DFT results

pyrochlore-type lanthanum zirconate was studied in r2SCAN meta-GGA, where its E_f equals -3.81 eV/atom. In the lab, it shows a formation enthalpy of -4102 kJ/mol (powder, 298 K, high-temperature oxide melt drop solution calorimetry).

The (0001) surface plane of Li3 Sn4 Zn2 (P6_3/mmc, #194) was studied in r2SCAN+rVV10, where its surface energy per unit area equals 0.71 J m⁻².

Within HSE06 hybrid DFT, As1 In2 Sb1 (I-42d, #122) is found to have a calculated electronic band gap of 0.32 eV. Measurements on InAs0.50Sb0.50 (alloy, zinc blende, F-43m) find a band gap of 0.11 eV (film, 5 K, magneto-infrared transmission).

Within r2SCAN meta-GGA, Ga3 Y4 Zn1 (Imm2, #44) is found to have an E_f of -0.66 eV/atom.

Ni9SiSb2 (R-3m) was studied in r2SCAN meta-GGA, where its V/N equals 11.9 A^3/atom.

alumotantite (aluminum tantalate) was studied in DD-RSH-CAM with spin-orbit coupling, where its calculated electronic band gap equals 6.16 eV.

Within r2SCAN meta-GGA, the (131) surface plane of Ta1 W5 (Cmmm, #65) is found to have a vacuum work function of 4.80 eV.

Within r2SCAN meta-GGA, monoclinic bismuth iron molybdate is found to have a theoretical density of 7.12 g cm⁻³, a ΔE vs. competing phases of -4 meV atom⁻¹ and an energy of cohesion of 4.94 eV/atom. In experiments on Bi3FeMo2O12 (phase not stated), the density is 7.16 g/cm³ (monoclinic, Fe and Mo ordered, powder X-ray diffraction).

Within r2SCAN+U, with HSE06's ε∞, iron orthosilicate spinel is found to have a highest Γ-point phonon frequency including LO–TO splitting of 949 cm-1 and a width of the negative-permittivity region between 770 and 1250 cm⁻¹ of 123.5 cm-1.

Ag1 In1 Mg2 Se4 (Cm, #8) was studied in r2SCAN meta-GGA, where its clamped-ion permittivity ε_∞ computed with the r2SCAN functional equals 5.92.

Ge2 Mg1 Ni1 O6 (C2/c, #15) was studied in Boltzmann equation in r2SCAN (remark: without scattering by spins), where its κ_L anisotropy (max/min) at 300 K from the r²SCAN phonon BTE equals 1.70, its lowest directional κ_L at 300 K (r2SCAN, phonon BTE) equals 10.62 W/(m K), its average lattice thermal conductivity at 300 K from the Boltzmann transport equation with r2SCAN equals 13.12 W/(m K) and its isotropically averaged lattice contribution to the thermal conductivity for a crystallite size of 50 nm at 300 K (DFT, r2SCAN) equals 5.8 W/(m K).

Within r2SCAN meta-GGA, Ca1 Rh2 Si2 (I4/mmm, #139) is found to have a phonon-limited resistivity along the most conductive direction at 300 K of 8.04 μΩ-cm.

Within r2SCAN+rVV10, MgInAlS4 (P3m1) (temperature: 300) is found to have a c-axis lattice thermal conductivity at 300 K from the Boltzmann transport equation with r2SCAN of 1.41 W/(m K).

As4 Ga2 Hg1 In2 S1 (R3m, #160) was studied in r2SCAN+rVV10, where its shear modulus μ equals 30 GPa and its elastic modulus (E) equals 78 GPa.

Bi2 Mg2 Yb1 (P-3m1, #164) was studied in Boltzmann equation in r2SCAN (remark: without scattering by electrons), where its κ_L anisotropy (max/min) at 300 K from the r²SCAN phonon BTE equals 1.34, its lowest directional κ_L at 300 K (r2SCAN, phonon BTE) equals 3.41 W/(m K) and its lattice thermal conductivity (κ_xx + κ_yy + κ_zz)/3 at 300 K in r2SCAN equals 3.8 W/(m K). Experimentally, Bi2 Mg2 Yb1 (P-3m1) has a thermal conductivity of 2.8 W/(m K) (polycrystal, 95% dense, 295 K, less the electrons' part, laser flash).

Ge1 Rh2 Tb2 (C2/c, #15) was studied in r2SCAN meta-GGA, where its ρ(300 K) for 8 nm × 8 nm wire (r2SCAN, SOC-corrected where applicable) equals 83.2 μΩ-cm, its Drude relaxation time at 300 K (r2SCAN, with any spin-orbit correction) equals 5.4 fs, its phonon-limited resistivity at 77 K from the Ziman formula (r2SCAN, including any spin-orbit correction) equals 20.05 μΩ-cm, its plasma frequency ω_p (r²SCAN, with any spin-orbit correction) equals 3.02 eV, its temperature coefficient of the phonon-limited resistivity at 300 K (r2SCAN, with any spin-orbit correction) equals 0.346 % per K and its resistivity anisotropy ρ_max/ρ_min equals 2.63.

Within r2SCAN meta-GGA, antiperovskite Ti3InC (Pm-3m) is found to have an E_f of -0.65 eV/atom.

Within AMSET without the carriers' screening of phonons (r2SCAN's bands fitted to HSE06's, with spin-orbit coupling), Cu2MgSiSe4 (Pmn21) is found to have a μ_e (AMSET, 600 K) of 177 cm2/V·s, an AMSET-calculated power factor (PF) at 600 K, maximised over electron concentration of 5.8 μW/(cm K²), a thermoelectric power from AMSET for 10¹⁹ electrons/cm³ at 600 K of -180 μV/K, a maximum figure of merit zT under electron doping at 600 K using an assumed lattice thermal conductivity of 0.29, an AMSET electron mobility along the second-best axis at 600 K of 184 cm2/V·s and a polar optical phonon scattering rate of electrons in the pure crystal at 600 K of 44.8 per ps.

As7 Bi1 In8 (F-43m, #216) was studied in Boltzmann equation in r2SCAN, where its average relative linewidth ⟨Γ/ω⟩ at 300 K from the r2SCAN phonon Boltzmann equation equals 1.23 %.

Within HSE06 hybrid DFT, cubic pyrochlore calcium pyrotantalate is found to have a static relative permittivity of 60.4. Experiment gives Ca2Ta2O7 (monoclinic weberite polytype) a static permittivity of 22.6 (ceramic, microwave frequency, corrected for porosity).

Within r2SCAN meta-GGA, Ga2 Ni1 Sc1 (Cmcm, #63) is found to have a V/N of 15.3 A^3/atom. As measured, it has a volume of 15.59 Å³/atom (diffraction).

The (310) surface plane of S4 Si1 Y5 (I4/m, #87) was studied in r2SCAN meta-GGA, where its vacuum work function equals 2.58 eV.

CoTi3Se6 (R-3) was studied in r2SCAN meta-GGA (remark: the magnetic order is undecided), where its largest atomic magnetic moment equals 1.86 μB, its saturation magnetisation μ_0M_s equals 0.00 T, its Fermi-level spin polarization magnitude equals 0.00 % and its lowest energy among non-FM spin configurations, referenced to FM equals -8 meV per magnetic atom.

Within HSE06 hybrid DFT, Cu1 Rb1 Se4 Sm2 (Cmcm, #63) is found to have a HSE06 birefringence at 248 nm of 0.401 and a HSE06 refractive index at 248 nm of 2.34.

Ga3 Ni1 Sc1 (Pnma, #62) was studied in r2SCAN meta-GGA, where its net magnetization equals 0.00 Bohr magnetons per atom.

Within Boltzmann equation in r2SCAN+rVV10, Zn2Sn2SbP3 (C2) is found to have a wave-like tunneling fraction of the lattice thermal conductivity at 300 K from the Boltzmann transport equation with r2SCAN of 0.32 %, a κ_L anisotropy (max/min) at 300 K from the r²SCAN phonon BTE of 1.15, a lowest directional κ_L at 300 K (r2SCAN, phonon BTE) of 17.34 W/(m K), a mean relative phonon linewidth at 300 K (dispersion-corrected r2SCAN) of 0.5 % and an average lattice thermal conductivity at 300 K from the Boltzmann transport equation with r2SCAN of 18.29 W/(m K).

The (010) surface of In3AsS3 (Cm) was studied in r2SCAN+rVV10, where its surface energy per unit area equals 0.56 J m⁻².

Within r2SCAN meta-GGA, TcCo2In4 (P4/mmm) is found to have a net magnetization of 0.00 Bohr magnetons per atom.

Within r2SCAN+rVV10, N1 Ta2 Zr1 (P4/nmm, #129) is found to have a calculated electronic band gap of 0.00 eV.

The (021) surface of Sc2Co3Si5 (Ibam) was studied in r2SCAN meta-GGA, where its surface energy per unit area equals 1.78 J m⁻².

Within r2SCAN+rVV10, Sb1 Sn4 Te3 (I4/mmm, #139) is found to have a theoretical density of 6.64 g cm⁻³, a ΔE vs. competing phases of 22 meV atom⁻¹, an energy of cohesion of 3.22 eV/atom and a DOS at the Fermi level of 0.41 per eV per atom.

neodymium aluminate perovskite (R-3c, #167) was studied in HSE06 hybrid DFT (remark: 4f levels left out), where its calculated smallest direct band-gap energy E_g,dir equals 5.80 eV and its calculated band gap in the presence of spin-orbit coupling equals 5.72 eV.